CoF2 in P42/mnm / optB88-vdW / calculated smallest direct gap: 0.63 eV
mullite-type Bi2Fe4O9, at the r2SCAN+U geometry / r2SCANh / calculated smallest direct gap: 3.02 eV; vs observed: Bi2Fe4O9 (Pbam): smallest direct gap 2.8 eV (film, optical)
chalcopyrite AgAlS2 / r2SCAN meta-GGA / calculated smallest direct gap: 2.54 eV; vs observed: band gap 3.13 eV (chalcopyrite)
hexagonal CuH in No. 186 / B3LYP / calculated smallest direct gap: 3.19 eV
chernovite-(Y) (YAsO4) / r2SCANh / calculated smallest direct gap: 5.94 eV
orthorhombic Ir2S3 in No. 60 / HSE06, corrected for spin-orbit coupling / calculated smallest direct gap: 1.77 eV
α-V2O5 in Pmmn / vdW-DF3-opt2 / calculated smallest direct gap: 2.00 eV; vs observed: smallest direct gap 2.3 eV (powder, diffuse reflectance)
hexagonal Hg3AsS4Cl in No. 186, structure relaxed at the r²SCAN level / B3LYP (remark: it relaxed far from the starting structure) / calculated smallest direct gap: 3.08 eV